an optimally tuned hybrid with spin-orbit coupling predicts that the barium mercury oxide BaHgO2 (space group #194) has a calculated VBM–CBM gap of 4.7 eV.

HSE06 hybrid DFT gives mercuric oxide (HgO) (space group #109) a calculated VBM–CBM gap of 0.0 eV. Experiment gives HgO (Pnma) a band gap of 1.9 eV (powder).